Simulation summary

Compound	Space group	Method	Remark	Enthalpy of formation [eV/atom]	measured
hexagonal Sr2FeCuP2	P-6m2	PBEsol	not the ground state	-0.7	-
TlKIn2O2	Cm	MS-PBEl	doubtful: it includes the strain energy of another functional's geometry	-0.8	-
Hf2IrGe2	P4/mbm	r2SCAN	-	-0.8	-
rhombohedral KInI3	R3	HSE06	-	-1.1	-
tetragonal silver gallium telluride (AgGaTe2)	I4/mcm	PBEsol	-	0.0	AgGaTe2 (I-42d): formation enthalpy = -140.2 kJ/mol
orthorhombic CaMgTi4O10	Amm2	r2SCAN+rVV10	doubtful: it includes the strain energy of another functional's geometry	-3.3	-
trigonal As2SbTe3	P-3m1	vdW-DF2	doubtful: it includes the strain energy of another functional's geometry	0.2	-
monoclinic Sc6SnTe4S	C2/m	r2SCAN	-	-1.3	-
orthorhombic Ti2CrPt	Ama2	r2SCAN+rVV10	not the ground state; doubtful	-0.5	-
tetragonal KBe4As3	P4/mmm	PET-OMat-S (machine-learned potential)	-	-0.3	-
ilmenite cadmium titanium oxide	R-3	MACE-MPA-0 (machine-learned potential)	-	-2.4	formation enthalpy = -1231 kJ/mol, or -2.551 eV/atom (298 K, Barin's thermochemical tables)
YPtSiGe	C2/m	PBEsol	-	-1.0	-
Sr4Al2C	I41/amd	PBEsol	-	0.2	-
orthorhombic copper zinc tin sulfide (Cu2ZnSnS4)	Pmc21	optB88-vdW	doubtful: it includes the strain energy of another functional's geometry	-0.5	Cu2ZnSnS4 (I-4): formation enthalpy = -468 kJ/mol (at 298 K, by reaction calorimetry from simple sulphides)
rhombohedral In5Al3N4As4	R3m	PET-OMAD-S (machine-learned potential)	-	-0.1	-
tetragonal Sc2TeS	P4/mmm	rSCAN	-	-1.5	-
orthorhombic LaSnO2Br	Fmm2	N12	doubtful: it includes the strain energy of another functional's geometry	-2.3	-
cubic Cs2KCoC6N6	Fm-3m	PBEsol	-	-0.1	-
orthorhombic Ca4NiAg3	Pmm2	r2SCAN	doubtful: it includes the strain energy of another functional's geometry	-0.2	-
hexagonal ZrCu2Sb	P63/mmc	PBEsol	-	-0.2	-
monoclinic Ni5S5O3	Cm	PBEsol	-	-0.5	-
rhombohedral Cd3MgS2Te2	R3m	HSE06	-	-0.8	-
VAu6Li	P4/mmm	MACE-MPA-0 (machine-learned potential)	-	-0.1	-
RuAl4Ni5	P3m1	PET-OMat-S (machine-learned potential)	-	-0.1	-